Simulation summary

Compound, Symmetry, System, Functional, Remark, Result, experiment
IrAl7, Cmmm, -, r²SCAN, -, "theoretical density 5.267 g/cm3; nearest-neighbor distance averaged over all atoms 2.738 angstrom; lattice parameter a 5.476 angstrom; unit-cell parameter b 7.811 angstrom; c 5.619 angstrom; ⟨dNN⟩ (Ir site, 12-fold coordination) 2.759 angstrom", -
intermetallic YTaAl, No. 129, -, HSE, -, ΔHf -0.28 eV atom⁻¹, -
B1 InP, -, biaxially strained by -0.5% in the (110) plane, r²SCAN, without LO-TO splitting, highest-frequency Γ mode without LO–TO splitting 170 cm⁻¹, "unstrained InP (zinc blende, F-43m): highest zone-centre phonon = 305 cm⁻¹ (single crystal, 300 K, Raman scattering)"
sodium lithium rhodium hydride (Na₂LiRhH₆), No. 164, biaxially strained by -1.6% in the (0001) plane, GGA-PBEsol, -, atomic volume 11.1 Å3/atom, -
rubidium scandium telluride (RbScTe₂), No. 166, -1% uniaxial deformation along [11̄00], r²SCAN, -, minimum optical phonon frequency ω_min at the Γ point (imaginary modes negative) 67.35 cm⁻¹; average high-frequency dielectric constant 6.919; directionally averaged long-wavelength refractive index 2.630, -
beta-Y₂Si₂O₇, -, biaxially strained by +1.5% in the (100) plane, HSE, -, computed smallest direct gap 6.565 eV, -
Cs₂KRbAu₂P₂, No. 6, at 4 GPa, r²SCAN, without LO-TO splitting, highest-frequency Γ mode without LO–TO splitting 337 cm⁻¹, -
titanium copper germanide (Ti₃Cu₄Ge₂), No. 189, -, r²SCAN, -, density of states within about 0.2 eV of the Fermi energy 0.450 states/eV per atom, -
HfCrAg, P4/nmm, on the lattice of HfNbAg, HSE, -, minimum optical phonon frequency ω_min at the Γ point (imaginary modes negative) -85.99 cm⁻¹, -
hafnium lead oxide (Hf₃PbO₈), No. 71, -, r²SCAN, -, ω_max(Γ) of the simulation cell 769.7 cm⁻¹, -
intermetallic Ti₂RuZn, No. 123, -2% uniaxial deformation along [001], MS1, -, computed VBM–CBM gap 0.00 eV, -
VZr2TiN4, Cmmm, -, GGA-PBEsol, -, polycrystalline longitudinal elastic wave velocity vl 8.643 km s⁻¹; polycrystalline transverse sound velocity 5.081 km s⁻¹; θD from the mean sound velocity 764.4 K, -
intermetallic SrPtGaSn₂, No. 42, -, AM05, -, density of states within about 0.4 eV of the Fermi energy 0.338 states/eV per atom, -
mercury rhodium oxide (HgRh₂O₄), No. 227, -, HSE, -, computed VBM–CBM gap 2.07 eV, -
LiGeF₃, No. 160, -, LDA, -, ΔHf -2.60 eV atom⁻¹, -
intermetallic Ni₂CuAl, No. 225, -, r²SCAN, -, density of states within about 0.2 eV of the Fermi energy 0.562 states/eV per atom; Fermi-surface average of vF 4.788 10⁵ m/s; directionally averaged bare plasma frequency 6.308 eV; orientationally averaged ρλ figure of merit 7.168 10⁻¹⁶ Ω m²; total-energy difference E − E_P4/mmm 24.68 meV/atom, -
intermetallic Hf₃Co, No. 123, -, r²SCAN, -, density of states within about 0.2 eV of the Fermi energy 1.073 states/eV per atom; Fermi-surface average of vF 3.033 10⁵ m/s, -
thallium tin bromide (TlSnBr₃), No. 148, keeping the TlSnCl₃ lattice, HSE, -, computed VBM–CBM gap 3.06 eV, -
ordered Mg₀.₄Cd₀.₆S, No. 166, -, OFR2, -, computed VBM–CBM gap 0.98 eV, -
magnesium cadmium zinc oxide (Mg₂CdZnO₄), No. 121, biaxially strained by +1.6% in the (001) plane, GGA-PBEsol, -, total (electronic + ionic) dielectric constant 8.2, -
KLi2SbSeS3, Cm, -, r²SCAN, -, atomic volume 24.9 Å3/atom, -
SrZnAsI, No. 166, -, LDA, -, computed VBM–CBM gap 0.27 eV, -
HfSSe, No. 156, -, GW (G₀W₀@r2SCAN), -, computed VBM–CBM gap 1.23 eV, -
HgSc4As4Se, R3m, -3% uniaxial strain along [11-20], r²SCAN, -, computed VBM–CBM gap 1.50 eV, -
CsNaSn2Sb2, P-3m1, -, HSE, doubtful, minimum optical phonon frequency ω_min at the Γ point (imaginary modes negative) -103.6 cm⁻¹, -
Sn3Se2I2, C2/m, -, rVV10, -, ΔHf -0.63 eV atom⁻¹, -
intermetallic AuMgCu₂, No. 123, -, r²SCAN, -, ΔHf -0.20 eV atom⁻¹, -
strontium yttrium oxide (Sr₃YO), No. 221, -, GGA-PBEsol, -, ΔHf -0.81 eV atom⁻¹, -
B₃AlP₂Sb₂, No. 156, -, HISS, -, bulk modulus K 118 GPa, -
intermetallic HfNiBi, No. 216, biaxially strained by +3% in the (110) plane, WC, -, computed VBM–CBM gap 0.00 eV, -
ruthenium nickel germanide (RuNi₂Ge₃), No. 123, -, GGA-PBEsol, -, bulk modulus K 181 GPa, -
intermetallic Hf₂ZrGa₃, No. 65, -, PET-OMat-S (machine-learned potential), -, minimum optical phonon frequency ω_min at the Γ point (imaginary modes negative) 103.9 cm⁻¹, -